{"formula": "orthorhombic TlGaTi2S6", "sg": "No. 25", "case": "-1.5% uniaxial strain parallel to [100]", "xc": "GGA-PBEsol", "lattice parameter a [angstrom]": 4.712, "unit-cell parameter b [angstrom]": 9.370, "length of lattice vector c [angstrom]": 5.233, "mass per unit volume [g/cc]": 4.040, "average distance from each atom to its closest neighbor [angstrom]": 2.325, "minimum distance from Ti to its nearest neighbors [angstrom]": 2.123}
{"formula": "orthorhombic Hf2ZrTi2N5", "sg": "No. 44", "case": "+0.8% (100) biaxial strain", "xc": "r²SCAN", "near-Fermi-level density of states (DOS, window half-width ≈ 0.2 eV) [states/eV per atom]": 0.388, "strain energy per atom [meV per atom]": 2.369, "avg. in-plane stress (+ = tension) [GPa]": 4.499}
{"formula": "trigonal ZrSnS3Se", "sg": "No. 156", "case": "external pressure of 6 GPa", "xc": "DFT-LDA", "volume per atom [Å³/atom]": 20.1}
{"formula": "3R-GaSe", "case": "+0.75% (0001) biaxial strain", "xc": "PBEsol0", "calculated smallest valence-to-conduction band gap at the same k-point [eV]": 1.831, "measured": "unstrained GaSe (R3m): band gap = 2.0 eV"}